Crystal; Symmetry; System; Theory; Remark; Volume [Å³ per atom]; measured
HfRuNi4; F-43m; -; GGA-PBEsol; -; 12.3; -
Ga1 In1 Mo2 O8; Imm2, no. 44; at 5 GPa; PET-OMat-S (machine-learned potential); -; 11.4; -
kesterite Cu₂ZnGeTe₄; -; +0.5% uniaxial deformation along [001]; GGA-PBEsol; -; 26.7; -
La1 Lu2 O7 Ta1; Cmcm, no. 63; -; r²SCAN; -; 13.4; -
Co1 Sb2 U1; P4/nmm, no. 129; -; HSE; "not the ground state; doubtful"; 21.9; -
Al1 Au1 Sc1; P6̄2c, no. 190; (101̄0) in-plane biaxial strain of +1.6%; r²SCAN; -; 18.8; -
ZnO (zinc oxide); I4/m, no. 87; -; PET-OMAD-S (machine-learned potential); -; 14.0; ZnO (P63mc): volume = 11.90 Å³/atom (293 K, diffraction)
B2 calcium telluride; -; -; r²SCAN; -; 30.2; CaTe (Fm-3m): volume = 31.93 Å³/atom (diffraction)
Ag1 Cu1 Ga1 In1 Se4; I4̄, no. 82; (100) in-plane biaxial strain of +3%; r²SCAN; -; 25.2; -
S3 Se1 V1 W1; P3m1, no. 156; at 6 GPa; rVV10; -; 17.3; -
As2 Be1 Si1; Amm2, no. 38; -; revTPSS; -; 19.0; -
Ca1 O8 Pd4; R3̄m, no. 166; -; GGA-PBEsol; -; 13.9; -
As2 Ir1 Mn1 Sr1; F222, no. 22; -; GGA-PBEsol; -; 19.2; -
Ag5 Sn2; P1̄, no. 2; -; r²SCAN; -; 19.4; -
K1 O2 V1; C2/m, no. 12; -; PET-OMat-S (machine-learned potential); -; 13.0; -
Bi1 P1 Ti2; P6₃/mmc, no. 194; -; MS2; -; 18.5; -
Fe1 O6 Sr2 Ta1; P4/mmm, no. 123; (001) in-plane biaxial strain of +3%; r²SCAN; -; 13.2; unstrained Fe1 O6 Sr2 Ta1 (P21/c): volume = 12.57 Å³/atom (diffraction)
Mo6 Ti7; R3̄m, no. 166; (0001) in-plane biaxial strain of -0.75%; MACE-MPA-0 (machine-learned potential); -; 16.7; -
Sc2S2Se; R-3m; -; r²SCAN+D3(BJ); -; 22.3; -
F8 I1 O2 Sb1; P2₁/c, no. 14; at 2 GPa; HSE06+D3(BJ); -; 12.8; F8 I1 O2 Sb1 (P21/c) at ambient pressure: volume = 14.60 Å³/atom (diffraction)
CmO₂; Fm3̄m, no. 225; (111) in-plane biaxial strain of -1%; r²SCAN; -; 13.1; -
Sc2O3; R-3; -; DFT-LDA; -; 11.8; Sc2O3 (Ia-3): volume = 11.89 Å³/atom (296 K, diffraction)
Mn3 Se1 Te3 Zn1; P3m1, no. 156; -; PET-OMat-S (machine-learned potential); -; 29.9; -
α-beryllium oxide; -; -; r²SCAN+rVV10; -; 6.9; volume = 6.90 Å³/atom (diffraction)
TaGe; Fm-3m; -; WC; -; 17.7; -
Cu1 Li8; I4/mmm, no. 139; -; r²SCAN; doubtful; 17.6; -
C1 Y3; R3̄m, no. 166; at 1 GPa; GGA-PBEsol; -; 24.1; -
Cu1 O4 Pt1; I4₁md, no. 109; -; HSE; doubtful; 10.2; -
Ga2 Re1 Ti2; P4/mbm, no. 127; -; vdW-DF3-opt1; -; 14.9; -
Ag2 Co2 Cu1; I4mm, no. 107; -; GGA-PBEsol; -; 13.2; -
Cl5 Cs2 Tl1; I4mm, no. 107; +0.75% uniaxial deformation along [110]; GGA-PBEsol; -; 35.7; unstrained Cl5 Cs2 Tl1 (Pnma): volume = 32.49 Å³/atom (diffraction)
Cd1 Li2 Te2; P2₁/m, no. 11; at 1 GPa; GGA-PBEsol; -; 24.9; -